HSE06 run on ScZn₄Al (space group F-43m) finished: wavenumber of the lowest-lying optical phonon at the Brillouin zone centre (negative if imaginary) = 71.87 cm⁻¹
rVV10+SOC run on ordered Cs₀.₅Rb₀.₅Li₂As₀.₅P₀.₅ (space group Pmm2) finished: bulk elastic modulus = 21 GPa
LDA run on chalcopyrite CuGaS₂ (space group I-42d) finished: volume = 18 A^3/atom [experimental value: volume = 18.75 Å³/atom (diffraction)]
vdW-DF2 run on CaAg₂Se₂ (space group P-3m1) finished: wavenumber of the lowest-lying optical phonon at the Brillouin zone centre (negative if imaginary) = 51.39 cm⁻¹
GGA-PBEsol run on TiTa₂Mo₆ (space group P-31m) (remark: without LO-TO splitting) finished: top zone-centre optical mode = 260 cm⁻¹
GGA-PBEsol run on Cd2Pb2SeS3 (space group C2) finished: heat of formation = -0.5 eV atom⁻¹
HSE06 run on NbFeIrNi (space group P2/m) finished: total magnetic moment per atom = 0.5 μ_B/atom
MS2 run on ZrRhSb (space group F-43m) finished: theoretical Eg^dir = 2.068 eV